Computed values

In experiments on RhGe (Pnma), the volume is 15.01 Å³/atom (diffraction). We ran DFT (r2SCAN) on B20-type RhGe and found that its volume is 15 Å³ per atom.
When Ga2Ca3CdAg2S8 in P1 (at 8 GPa) is calculated with PET-OMAD-S (machine-learned potential), the volume is 18 Å³ per atom.
We ran PET-OMAD-S (machine-learned potential) on Ga3Al2N4P in R3m (+2.4% uniaxial strain along [0001]) and found that its volume is 13 Å³ per atom.
When Bi5PbHg2 in Cm (+2.4% biaxial strain in the (010) plane) is calculated with DFT (PBEsol), the volume is 30 Å³ per atom.
We ran CHGNet 0.3.0+D3(BJ) (machine-learned potential) on ordered In0.75Al0.25P0.75As0.25 in Cm (-1.2% biaxial strain in the (010) plane) and found that its volume is 24 Å³ per atom.
We ran DFT (r2SCAN) on Sn5STe4 in Imm2 (at 8 GPa) and found that its volume is 27 Å³ per atom.
When ZnRh2Np2 in P4/mbm is calculated with DFT (r2SCAN), the volume is 20 Å³ per atom.
We ran SevenNet-0 (machine-learned potential) on ReRbF6 in Fm-3m and found that its volume is 26 Å³ per atom.
When Sc2MgO in R-3m is calculated with DFT (r2SCAN), the volume is 17 Å³ per atom.
We ran DFT (r2SCAN) on B5P2AsSb2 in R3m (R3m order with 0% unlike pairs) and found that its volume is 15 Å³ per atom.
When Ag5Cu3 in P2/m (+1.6% biaxial strain in the (001) plane) is calculated with EAM (force field), the volume is 15 Å³ per atom.
When Fe9Co2Mn in P4/mmm is calculated with DFT (PBEsol), the volume is 11 Å³ per atom.
As measured, unstrained C20H16Br2 (P-1) has a volume of 10.60 Å³/atom (133 K, diffraction). When C20H16Br2 in P-1 (+0.8% biaxial strain in the (001) plane) is calculated with rVV10, the volume is 10 Å³ per atom.
When GaNiW6 in Pm-3 is calculated with PET-MAD-S 1.6 (machine-learned potential), the volume is 15 Å³ per atom.
In experiments on FePt3 (Pm-3m), the volume is 14.42 Å³/atom (diffraction). When FePt3 in I4/mmm is calculated with DFT (LDA), the volume is 14 Å³ per atom.
We ran MACE-MPA-0 (machine-learned potential) on PtLaAs in I41md and found that its volume is 23 Å³ per atom.